Crystal; Space group; Case; measured; Theory; Result
platinum uranium sulfide Pt2US4; I41/a, tetragonal; -; -; r²SCAN; "largest atomic moment 2.01 μB; magnetisation 0.17 T; lead of parallel spins over the best other order 2 meV per magnetic atom"
O2 S2 Sc3; R-3m, rhombohedral; spin-orbit: if heavy; -; anisotropic Eliashberg theory in r²SCAN; superconducting temperature by anisotropic Eliashberg theory in r2SCAN, with any correction for spin-orbit coupling 27.6 K
Ba4 O12 Sr1 W2 Zn1; R-3, rhombohedral; -; -; r²SCAN+U; density 7.10 g/cm³
thallium copper selenide TlCuSe4; P212121, orthorhombic; -; -; r²SCAN; electronic permittivity by r2SCAN 12.19
intermetallic HfTa2Nb4; I4/mmm, tetragonal; -; -; r²SCAN; "shear modulus 36 GPa; Young's modulus 99 GPa"
Al1 O6 Si1 Sr2; Fm-3m, cubic; -; -; r²SCAN, from the Fermi surface; mean plasma frequency 2.49 eV
cadmium diarsenide (CdAs2); Pna21, orthorhombic; temperature: 300; -; Boltzmann equation in PET-MAD, on a structure that the potential relaxed and DFT didn't; "share of the lattice thermal conductivity that is tunnelling between modes at 300 K by the Boltzmann equation in a learned potential 2.02 %; share of the heat-carrying phonons' scattering that is by four-phonon collisions at 300 K by the Boltzmann equation in a learned potential 11.2 %; free path beyond which half of the heat is carried at 300 K by the Boltzmann equation in a learned potential 143.2 nm; lattice thermal conductivity along a at 300 K by the Boltzmann equation in a learned potential 3.83 W/(m K); lattice thermal conductivity along b at 300 K by the Boltzmann equation in a learned potential 3.58 W/(m K); lattice thermal conductivity along c at 300 K by the Boltzmann equation in a learned potential 4.07 W/(m K)"
RbGeF3; Pna21; -; -; r²SCAN; net moment 0.00 μB per atom
BeCP2; I-42d; -; -; r²SCAN; net moment 0.00 μB per atom
sillimanite (Al2SiO5); -; (010) slab; -; r²SCAN; surface energy 0.77 J/m²
lead magnesium sulfide Pb4MgS5; I4/m, tetragonal; -; -; r²SCAN; net moment 0.00 μB per atom
GdCuO2; P63/mmc; -; -; r²SCAN; energy of formation -2.50 eV per atom
orthorhombic nickel germanide; -; (111) slab, non-spin-polarized; -; r²SCAN; work function 4.66 eV
strontium orthosilicate (Sr2SiO4); Pna21, orthorhombic; temperature: 300; -; r²SCAN; "share of the heat-carrying phonons' scattering that is by four-phonon collisions at 300 K by the Boltzmann equation in r2SCAN 23.0 %; free path beyond which half of the heat is carried at 300 K by the Boltzmann equation in r2SCAN 6.8 nm"
Ga2Al2SnO8; C2/m; -; -; r²SCAN, of the electrons alone, at long wavelengths; "refractive index 1.828; birefringence 0.068"
zinc gallate (ZnGa2O4); Fd-3m, cubic; temperature: 300; thermal conductivity 22.1 W/(m K) (single crystal, 295 K, laser flash diffusivity); Boltzmann equation in PET-MAD, on a structure that the potential relaxed and DFT didn't; "mean lattice thermal conductivity at 300 K by the Boltzmann equation in a learned potential 21.23 W/(m K); lattice thermal conductivity in its best direction at 300 K by the Boltzmann equation in a learned potential 21.23 W/(m K); lattice thermal conductivity in its worst direction at 300 K by the Boltzmann equation in a learned potential 21.23 W/(m K); ratio of the best direction's lattice thermal conductivity to the worst's at 300 K by the Boltzmann equation in a learned potential 1.00; mean lattice thermal conductivity with one isotope of each element at 300 K by the Boltzmann equation in a learned potential 21.59 W/(m K); mean width of the phonons, as a share of their frequency, at 300 K by the Boltzmann equation in a learned potential 1.60 %"